Calculated properties

| crystal | symmetry | case | lab value | method | volume [Å³ per atom] |
|---|---|---|---|---|---|
| FeSi-type PtAl | - | at 7.5 GPa | - | MEAM (force field) | 14 |
| cubic BaF2 | Fm-3m | - | volume 19.86 Å³/atom (diffraction) | r2SCAN | 20 |
| SiSn | P63mc | - | - | LDA | 26 |
| SiGe | P-3m1 | [0001] axis strained uniaxially by +1.2% | - | rSCAN | 22 |